Calculated properties

BiSbSeTe<sub>2</sub> [R3m], 2D sheet, 1L nanosheet by r2SCAN+D3(BJ) (remark: doubtful) → ionisation energy 5.7 eV
CoFeW<sub>4</sub>B<sub>4</sub> [C2/m] by r²SCAN → average DOS within approximately ±0.4 eV of the Fermi level 0.494 states/eV per atom, excess enthalpy over a mechanical mixture of Immm W<sub>2</sub>FeB<sub>2</sub> and Immm W<sub>2</sub>CoB<sub>2</sub> 0.901 meV/atom
Ag [R-3m] by CHGNet 0.3.0 (machine-learned potential) → volume 18 Å³/atom [experiment: Ag (Fm-3m): volume 17.05 Å³/atom (293 K, diffraction)]
MoSSe [Pnma], 2D sheet, layer count 2 by LDA → ionisation energy 5.5 eV
ZrPbS<sub>3</sub> [Pnma] by LDA → unit-cell parameter a 8.817 Å, unit-cell edge length b 3.715 Å, c 13.58 Å, ρ<sub>calc</sub> 5.892 g/cm^3, mean nearest-neighbor separation 2.552 Å, average distance between Zr and its 6 nearest neighbours 2.533 Å [experiment: a = 9.013, b = 3.766, c = 13.924 Å (diffraction, on the paper's own axes)]
MnCuInAl [P4mm], (110) surface, 8.4 Å film by GGA-PBE → γ<sub>surf</sub> 0.9 J m-2
NiO [P42/mmc], neutral O vacancy, 32-atom cell, O-rich by r2SCAN+rVV10 (remark: doubtful: it includes the strain energy of another functional's geometry) → formation enthalpy 4.1 eV
ZrSiS [P4/nmm], Se substituting for S, 1 in 8 by r²SCAN → unit-cell parameter a 3.556 Å, c 8.213 Å, avg. dopant–NN distance (5 neighbors) 2.760 Å, volume change per atom 1.191 %
ordered Cd<sub>0.5</sub>Hg<sub>0.5</sub>Te(11-20) surface [R3m], 4.7 Å thick film by LDA → computed E<sub>g</sub> (direct) 1.882 eV
YCl [R-3m], 2D sheet, 1L nanosheet by r2SCAN+rVV10 → average DOS within approximately ±0.2 eV of the Fermi level 1.616 states/eV per atom
AgNi(11-20) surface [P-6m2], 4.0 Å thick film by r²SCAN → vacuum work function 4.4 eV
NbScN<sub>2</sub>Br<sub>2</sub> [Pmm2] by LAK → computed E<sub>g</sub> (direct) 1.307 eV
Pt4Se7Te, sheet by GGA-PBE (remark: doubtful) → electron affinity χ 4.7 eV
B<sub>6</sub>P<sub>5</sub>As [Cm] by GFN1-xTB (tight binding) → incompressibility 161 GPa
PdBa<sub>2</sub>O<sub>3</sub>, slab cut parallel to the (100) plane, thickness of about 10 Å, with substitution of the outermost Ba by Ca by r²SCAN → vacuum work function 3.4 eV
Cu2InGaO4 [P-3m1], Pb substituting for Ga, 1 in 4 by PBE0 → computed maximum bandgap in the neighbourhood of the Fermi energy 0.461 eV, computed electronic gap between occupied and empty levels 0.000 eV
2H-CdI<sub>2</sub> by LAK → computed E<sub>g</sub> (direct) 3.320 eV [experiment: CdI2 (P63mc): smallest direct gap 3.8 eV (at an unstated temperature, by optical reflectivity, on a single crystal)]
3R-InSe, 2D sheet, 1L nanosheet by LDA → ionisation energy 6.1 eV
Bi<sub>2</sub>O<sub>2</sub>S(100) surface [I4/mmm], 5.7 Å thick film by HSE03 → vacuum work function 4.7 eV
lonsdaleite (C) [P63/mmc], (10-11) surface, 8.7 Å film, hydrogen-capped by PBE0@PBE → computed band gap 3.8 eV [experiment: bulk C (phase not stated): band gap 5.33 eV (insulating carbon (diamond))]
AlGaInAs<sub>3</sub>(11-20) surface [P3m1], 6.2 Å thick film by HSE06@PBE → computed E<sub>g</sub> (direct) 1.314 eV
AlInZnO<sub>4</sub> [R3m] by HSE03 → computed E<sub>g</sub> (direct) 3.227 eV
WMoO6 [Pmn21], sheet, 2 layers by LDA → ionisation energy 8.1 eV
PtSn<sub>2</sub>S<sub>4</sub>Se<sub>2</sub> [C2/m], 2D sheet, 1L nanosheet by optB88-vdW → electron affinity χ 5.0 eV
SnPbI<sub>6</sub> [R3], 2D sheet, 1L nanosheet by PBE+D3 → formation energy from the elements -0.7 eV/atom
alpha-quartz GeO<sub>2</sub>(0001) surface [P3<sub>1</sub>21], 7.6 Å thick film by GGA-PBEsol → γ<sub>surf</sub> 0.9 J m-2
Al<sub>8</sub>Fe<sub>4</sub>Y [I4/mmm], neutral Fe<sub>Al</sub> defect (14-fold site), 26-atom supercell by GGA-PBE → average DOS within approximately ±0.4 eV of the Fermi level 0.624 states/eV per atom, spin polarization near E<sub>F</sub> -29.39 %, net spin magnetization integrated over the cell 13.52 Bohr magnetons, maximum local spin moment 2.423 Bohr magnetons
Zn<sub>2</sub>BeS<sub>2</sub>Se [Imm2] by r²SCAN → volume 19 Å³/atom
hexagonal WVS4 (tungsten vanadium sulfide) [P-6m2] by vdW-DF-C09 (remark: doubtful: it includes the strain energy of another functional's geometry) → formation energy from the elements -1.1 eV/atom
ordered ZnS<sub>0.5</sub>Se<sub>0.5</sub> [P3m1] by GGA-PBE → unit-cell parameter a 3.949 Å, c 12.94 Å, ρ<sub>calc</sub> 4.597 g/cm^3, mean nearest-neighbor separation 2.398 Å, shortest interatomic distance 2.359 Å
ordered W<sub>0.5</sub>Mo<sub>0.5</sub>Se<sub>2</sub> [P-6m2], neutral Li<sub>i</sub> defect, 24-atom supercell by rVV10 → max. displacement of host atoms 0.089 Å
SiC<sub>3</sub> [P-4m2] by GGA-PBEsol → computed band gap 1.1 eV